Calculated properties

Ta2Se in P4/nmm (ε_[100] = +1.6%, uniaxial) was studied in rVV10, where its cell volume per atom equals 19.9 Å³ per atom. In experiments on unstrained Ta2Se (P4/nmm), the volume is 18.67 Å³/atom (diffraction). Within MS2, CuAu-I ordered InGaAs2 in P-4m2 (+2% uniaxial strain along [001]) is found to have a cell volume per atom of 25.5 Å³ per atom. In2AlAsSb2 in I-4m2 was studied in r²SCAN, where its cell volume per atom equals 31.0 Å³ per atom. GaSbSeTe2 in C2/m was studied in r2SCAN+rVV10, where its cell volume per atom equals 30.9 Å³ per atom. Within SevenNet-0 (machine-learned potential), Al2B in P-3m1 is found to have a cell volume per atom of 12.7 Å³ per atom. Within r²SCAN, MgZn2O3 in P3m1 (+3% biaxial strain in the (0001) plane) is found to have a cell volume per atom of 12.3 Å³ per atom. Sc3SiSe2 in Immm was studied in r2SCAN+SOC, where its cell volume per atom equals 20.5 Å³ per atom. Within PET-OMAD-S (machine-learned potential), ordered HgSe0.5Te0.5 in I-42d is found to have a cell volume per atom of 31.6 Å³ per atom. Within GGA-PBEsol, K3TlIn2I6 in Cm is found to have a cell volume per atom of 42.0 Å³ per atom. Within GGA-PBEsol, monoclinic aluminum niobate in C2/m (ε_[010] = +1.5%, uniaxial) is found to have a cell volume per atom of 11.8 Å³ per atom. Fr2CuAgTiS4 in C222 (ε_[010] = -2%, uniaxial) was studied in r²SCAN, where its cell volume per atom equals 27.2 Å³ per atom. Within vdW-DF2, 2H-AuAlO2 is found to have a cell volume per atom of 12.4 Å³ per atom.